1. hexagonal GeTe [#186]: DFT-LDA V/N 31.2 A^3/atom; vs experiment: GeTe (Fm-3m): volume 27.16 Å³/atom (diffraction)